Compound & Symmetry & Case & Functional & Remark & Calculated lowest direct band-gap energy E$_{dir}$ [eV] & experimental value \\
\hline
orthorhombic SnSiO$_4$ & Cmmm & at 4 GPa & HSE06 & - & 3.861 & - \\
tetragonal ZnCdS$_2$ & P-4m2 & +1% biaxial strain in the (110) plane & GW (G₀W₀@PBE) & - & 2.119 & - \\
HfZrO4 & I-4m2 & +4.5% shear strain between [110] and [001] & r²SCAN+D3(BJ)-ATM & - & 4.870 & - \\
In2AlN3 & C2/m & - & WC & - & 0.948 & - \\
BaSnCl4 & R-3m & - & GW (G₀W₀@PBE) & - & 5.449 & - \\
rhombohedral GaIn$_2$ScO$_6$ & R3 & -2.4% uniaxial strain along [11-20] & HSE06 & - & 4.425 & - \\
2H-silver aluminium oxide & - & - & HSE06 & - & 3.939 & - \\
cubic BaLiCl$_3$ & Pm-3m & - & GW (G₀W₀@PBE) & - & 6.595 & - \\
rhombohedral TiSiC$_2$ & R3m & +0.8% uniaxial strain along [11-20] & GLLB-SC & - & 2.499 & - \\
antifluorite dipotassium selenide & - & - & HSE06@PBE & - & 3.075 & - \\
trigonal GaIn$_7$TeSe$_7$ & P3m1 & +3.6% shear strain between [11-20] and [0001] & PBE+D3(BJ) & doubtful: the gap is so narrow that the bands may be crossed or inverted & 0.143 & - \\
monoclinic Cd$_3$MgS$_2$Se$_2$ & Cm & -2% biaxial strain in the (001) plane & HSE06@PBE & - & 1.899 & - \\
orthorhombic GaInO$_3$ & Pnma & - & PBE & - & 1.494 & GaInO3 (β-Ga2O3 type, C2/m): band gap = 3.3 eV (approximate) \\
rhombohedral InBN$_2$ & R3m & at 8 GPa & revPBE & - & 0.901 & - \\
B1 lithium chloride & - & - & GW (G₀W₀@PBE) & - & 9.097 & band gap = 9.4 eV (NaCl structure) \\
Al5P4As & I-4 & +2.4% uniaxial strain along [001] & r2SCAN & - & 2.153 & - \\
tetragonal TaO$_2$F (tantalum dioxide fluoride) & P4$_2$/mmc & +1.5% biaxial strain in the (001) plane & HSE06@PBE & - & 4.264 & unstrained TaO2F (perovskite-type with empty A site, Pm-3m): band gap = 4.1 eV (powder, diffuse reflectance) \\
pyrite-type ruthenium(IV) sulfide & Pa-3 & at 9 GPa & GW (G₀W₀@PBEsol) & - & 0.918 & RuS2 (Pa-3) at ambient pressure: smallest direct gap = 1.85 eV \\
hexagonal GeSe (germanium(II) selenide) & P6$_3$mc & - & rev-vdW-DF2 & - & 1.191 & GeSe (orthorhombic layered, Pnma): smallest direct gap = 1.21 eV (300 K, photoreflectance) \\
SiGeN2F2 & Cmmm & at 6 GPa & LDA & - & 1.317 & - \\
rhombohedral Al$_2$Ga$_3$P$_5$ & R3m & - & r²SCAN+D4 & - & 2.286 & - \\
rhombohedral SnSi$_3$ & R3m & -1.5% uniaxial strain along [0001] & PBEsol0 & - & 1.506 & - \\
monoclinic SnNa$_4$O$_3$ & Cc & -2.4% biaxial strain in the (100) plane, other dimensions held & PBE0@PBE & - & 3.590 & - \\
cubic Hf$_3$N$_4$ (trihafnium tetranitride) & I-43d & - & vdW-DF-cx & - & 1.848 & Hf3N4 (cubic (c-Hf3N4), I-43d): band gap = 1.8 eV \\